rhombohedral CdHg2Zn2Se5 (R3m, #160), +1.2% biaxial strain in the (0001) plane
functional: HSE06
calculated smallest direct gap: 0.803 eV

IrBiSe (P213), on the lattice of IrBiS
functional: HSE06
calculated smallest direct gap: 1.710 eV

rhombohedral Ga4B3As7 (R3m, #160)
functional: r²SCAN
calculated smallest direct gap: 0.457 eV

alpha-Li3BN2, at 15 GPa
functional: HSE06
calculated smallest direct gap: 5.370 eV

rhombohedral CaSb2SnO6 (R3, #146)
functional: HSE06
calculated smallest direct gap: 4.386 eV

trigonal GaAl3N4 (P3m1, #156), -1.2% uniaxial strain along [0001]
functional: LDA
calculated smallest direct gap: 3.530 eV
experiment: Al0.75Ga0.25N (alloy, wurtzite, P63mc): band gap 5.25 eV (film, 300 K, deep-UV photoluminescence)

CaC2-II
functional: HSE06
calculated smallest direct gap: 4.027 eV

cubic Ca2Si, +3% uniaxial strain along [001]
functional: WC
calculated smallest direct gap: 0.699 eV
experiment: unstrained Ca2Si (Pnma): band gap 0.9 eV (298 K)

monoclinic AlSbO4 (P2/c, #13), on the lattice of AlVO4
functional: HSE06
calculated smallest direct gap: 5.425 eV

2H β-GaSe, +1.5% uniaxial strain along [1-100], other dimensions held
functional: CAM-B3LYP
calculated smallest direct gap: 4.175 eV
experiment: unstrained GaSe (P63/mmc): smallest direct gap 1.97 eV (powder, diffuse reflectance)

hexagonal YTlSSe (P-6m2, #187)
functional: HSE06
calculated smallest direct gap: 3.074 eV

orthorhombic SnSi9 (Imm2, #44)
functional: MS-B86bl
calculated smallest direct gap: 0.566 eV

trigonal RaCd2Sb2 (P-3m1, #164)
functional: HSE06
calculated smallest direct gap: 0.470 eV

zinc-blende BeS (F-43m), +0.75% biaxial strain in the (110) plane
functional: DSH
calculated smallest direct gap: 7.288 eV

SrScAlTeSe3 (Aem2)
functional: HSE06
calculated smallest direct gap: 2.996 eV

tetragonal La2Mn2O3Te2 (I4/mmm, #139), -1.6% biaxial strain in the (100) plane
functional: HSE06
calculated smallest direct gap: 2.302 eV
strain-induced change in total energy: 4.221 meV atom⁻¹
mean biaxial stress (tension positive): -2.141 GPa

trigonal Y2GaAlN4 (P3m1, #156)
functional: LAK
calculated smallest direct gap: 2.439 eV

trigonal Mg2Hg2Se3Te (P3m1, #156), +2% biaxial strain in the (0001) plane
functional: evGW@r²SCAN
calculated smallest direct gap: 0.778 eV

monoclinic Pt2P3N (P2_1, #4), -1.5% uniaxial strain along [010]
functional: PBEsol
calculated smallest direct gap: 0.892 eV

tetragonal MgCu2HfTe4 (I-42m, #121), -1% biaxial strain in the (001) plane
functional: HSE06
calculated smallest direct gap: 1.773 eV

CsKTe (P4/nmm)
functional: HSE06
calculated smallest direct gap: 2.735 eV

hexagonal NaCdP (P6_3/mmc, #194)
functional: HSE06
calculated smallest direct gap: 0.976 eV

tetragonal Ti2Pt2GaSb (I-42d, #122)
functional: HSE06
calculated smallest direct gap: 1.432 eV

tetragonal Lu2GaAl2N5 (I-4m2, #119)
functional: TM
calculated smallest direct gap: 1.736 eV

tetragonal BaSrCa2Sb2O (I4mm, #107), -1.2% biaxial strain in the (001) plane
functional: PBEsol0
calculated smallest direct gap: 1.759 eV
strain-induced change in total energy: 2.921 meV atom⁻¹
mean biaxial stress (tension positive): -1.408 GPa

rhombohedral RbZn2BO3Br2 (R32, #155)
functional: r²SCAN
calculated smallest direct gap: 4.494 eV
experiment: optical gap 5.79 eV (UV absorption edge)

MgZnTe2 (P-4m2)
functional: TASK
calculated smallest direct gap: 3.170 eV

Na2MgGeTe4 (I-42m)
functional: HISS
calculated smallest direct gap: 1.282 eV

BeZnSn2As4 (I-4), on the lattice of BeCdSn2As4
functional: HSE06
calculated smallest direct gap: 0.888 eV

orthorhombic MgCd2Zn2S5 (Imm2, #44)
functional: HSEsol
calculated smallest direct gap: 2.715 eV
mh* (harmonic average over directions): 0.533 mₑ
shear modulus (VRH average): 24.13 GPa
VRH Young's modulus: 64.95 GPa
ν (Hill average): 0.346
polycrystalline longitudinal sound velocity: 5.003 km s⁻¹

tetragonal Hg2SnGeP4 (I-4, #82)
functional: r²SCANh
calculated smallest direct gap: 0.698 eV

rhombohedral InGa3AlN5 (R3m, #160), +1.6% biaxial strain in the (0001) plane
functional: rVV10
calculated smallest direct gap: 0.752 eV